DFT results

formula	space group	measured	method	average volume per atom [Å³/atom]
TlFeMo2O8	Pnma	-	r2SCAN+U	15.8
Mg3HgTe4 (magnesium mercury telluride)	P-43m	-	r2SCAN+rVV10	33.7
mu-Ta6Fe7	-	-	r2SCAN+rVV10	14.1
Sr2GeO4	P21/c	-	DFT (r2SCAN)	14.9
Cd2SbBr	I-42d	-	DFT (r2SCAN)	35.0
B31 RhSi	-	RhSi (P21/c): volume 13.04 Å³/atom (diffraction)	DFT (r2SCAN)	13.7
V-Cr compound V5Cr	Cmmm	-	r2SCAN+rVV10	12.9
La-Ni-In compound La2Ni2In	P4/mbm	-	DFT (r2SCAN)	22.6